compound & symmetry & case & experiment & theory & remark & result \\
\hline
strontium ruthenium oxide SrRu$_{2}$O$_{6}$ & P$\bar{3}$1m, #162 & -1.6% (10$\bar{1}$0) biaxial strain & - & r2SCAN+rVV10 & - & strain energy 2.645 meV atom⁻¹; mean in-plane stress σ$_{∥}$ (positive = tensile) -2.047 GPa \\
magnesium copper phosphide MgCu$_{4}$P$_{2}$ & P4$_{2}$/mnm, #136 & - & - & SevenNet-0 (machine-learned potential) & without LO-TO splitting & maximum zone-center phonon frequency (no LO-TO splitting) 344 1/cm \\
Cd2Zn3S4Se & I-4m2 & - & - & DFT (PBEsol) & - & Debye temperature derived from elastic moduli 268.8 K \\
NaGeAs & P6$_{3}$mc, #186 & - & - & AM05 & - & atomic volume 23.5 Å³ per atom \\
Si$_{3}$C$_{2}$ & Cm, #8 & +1.6% (001) biaxial strain & - & r2SCAN+D4 & - & mean density of states in a window of roughly ±0.2 eV centred on E$_{F}$ 0.140 states/eV per atom \\
lutetium niobium oxide Lu$_{3}$NbO$_{7}$ & Cmcm, #63 & - & - & SCAN+rVV10 & doubtful: the cell isn't fully relaxed & atomic volume 12.3 Å³ per atom \\
chalcopyrite copper aluminum diselenide & - & uniaxial [110] strain of +0.75% & unstrained CuAlSe2 (I-42d): volume 21.54 Å³/atom (diffraction) & PET-OMat-S (machine-learned potential) & - & atomic volume 22.2 Å³ per atom \\
Mg-Ag-Zn compound MgAgZn & Imma, #74 & - & - & SCAN & - & calculated energy gap 0.00 eV \\
ZnTe & F-43m & +4.5% shear strain between [001] and [110] & - & bond-order (force field) & - & strain energy 4.528 meV atom⁻¹; τ$_{shear}$ 1.164 GPa \\
Ti-Rh compound Ti$_{2}$Rh & I4/mmm, #139 & - & - & rev-vdW-DF2 & - & mean density of states in a window of roughly ±0.2 eV centred on E$_{F}$ 0.474 states/eV per atom; ⟨v$_{F}$⟩ 4.119 10⁵ m/s \\
strontium calcium oxide SrCaO$_{4}$ & P2/c, #13 & - & - & SevenNet-0 (machine-learned potential) & - & formation energy from the elements -1.94 eV atom⁻¹ \\
AgLa$_{2}$LiO$_{2}$Se$_{2}$ & P$\bar{4}$m2, #115 & - & - & r2SCAN meta-GGA & - & mass per unit volume 6.175 g/cm³; average nearest-neighbour interatomic distance 2.528 Å; cell parameter a 4.120 Å; lattice parameter c 9.232 Å; mean Ag-site bond distance (CN = 4) 2.669 Å \\